Within hybrid DFT (HSE06), GeMoN2S (P3m1) is found to have a V/N of 14.7 A^3/atom.
Ag2CuAsS4 (Pc) was studied in hybrid DFT (HSE06), where its V/N equals 21.4 A^3/atom.
Within DFT (r2SCAN), AcPd (Pm-3m) is found to have a V/N of 27.4 A^3/atom.
Within DFT (r2SCAN), Li8ZrW6N12 (C2/m) is found to have a V/N of 9.2 A^3/atom.
Within r2SCAN+rVV10, BaBiF (P4/nmm) is found to have a V/N of 30.0 A^3/atom.
SrPb2 (P-3m1) was studied in DFT (r2SCAN), where its V/N equals 35.1 A^3/atom.
Within r2SCAN+U, CaNi2(VO)2(PO4)4 (Pmc21) is found to have a V/N of 12.4 A^3/atom.
Within DFT (r2SCAN), CaThNb2O8 (C2) is found to have a V/N of 13.0 A^3/atom.
RbAg3Au2 (Cmmm) was studied in DFT (r2SCAN), where its V/N equals 22.1 A^3/atom.
KNa5AlAs3 (C2/m) was studied in DFT (r2SCAN), where its V/N equals 24.9 A^3/atom.
Within DFT (r2SCAN), Mg13Cr3S16 (Im-3) is found to have a V/N of 17.3 A^3/atom.
Within r2SCAN+rVV10, TaZn3 (Pm-3m) is found to have a V/N of 14.5 A^3/atom.
Within DFT (r2SCAN), Sc2CO (R-3m) is found to have a V/N of 12.0 A^3/atom.
VCr2SiB5 (Pmm2) was studied in DFT (r2SCAN), where its V/N equals 9.0 A^3/atom.
Within r2SCAN+rVV10, trigonal ZrMo2O8 (P-31c) is found to have a V/N of 15.3 A^3/atom. In the lab, ZrMo2O8 (C2/c) shows a volume of 13.00 Å³/atom (diffraction).
Within r2SCAN+rVV10, Ge6Sb3As (Pm) is found to have a V/N of 26.7 A^3/atom.
Within DFT (r2SCAN), L12 LaPb3 (Pm-3m) is found to have a V/N of 30.3 A^3/atom. In the lab, LaPb3 (Pm-3m) shows a volume of 29.52 Å³/atom (diffraction).
TiTaN2 (P63/mmc) was studied in DFT (r2SCAN), where its V/N equals 10.1 A^3/atom.
Al9Sb7Te3 (Cm) was studied in r2SCAN+rVV10, where its V/N equals 31.3 A^3/atom.
CsSn2Br5 (I4/mcm) was studied in r2SCAN+rVV10, where its V/N equals 33.7 A^3/atom. Experiment gives CsSn2Br5 (I4/mcm) a volume of 34.36 Å³/atom (diffraction).
Within r2SCAN+rVV10, Li2CdZnBi2 (P-4m2) is found to have a V/N of 24.6 A^3/atom.
Ga3Bi (Pbcm) was studied in r2SCAN+rVV10, where its V/N equals 23.0 A^3/atom.
Within DFT (r2SCAN), hexagonal WC (P-6m2) is found to have a V/N of 10.4 A^3/atom. Experimentally, WC (P-6m2) has a volume of 10.38 Å³/atom (diffraction).
Tl2CoMnO6 (P21/c) was studied in r2SCAN+U, where its V/N equals 11.2 A^3/atom.
Within r2SCANh, VSbO4 (I41md) is found to have a V/N of 10.9 A^3/atom.
Within DFT (r2SCAN), CsCuPTeSe2 (P21/c) is found to have a V/N of 30.8 A^3/atom.
Within r2SCAN+rVV10, SrCa3Al2Ge2O12 (R3m) is found to have a V/N of 10.4 A^3/atom.
NaMnTe2 (P-3m1) was studied in DFT (r2SCAN), where its V/N equals 27.1 A^3/atom.
AgPb2Cu2V3O12 (I41/a) was studied in r2SCAN+U, where its V/N equals 13.0 A^3/atom.
LuCo4Sn3Sb9 (R3) was studied in r2SCAN+rVV10, where its V/N equals 21.9 A^3/atom.
CdZn2InO4 (I-42m) was studied in DFT (r2SCAN), where its V/N equals 14.1 A^3/atom.
Within r2SCANh, TiPoO4 (C2/c) is found to have a V/N of 11.7 A^3/atom.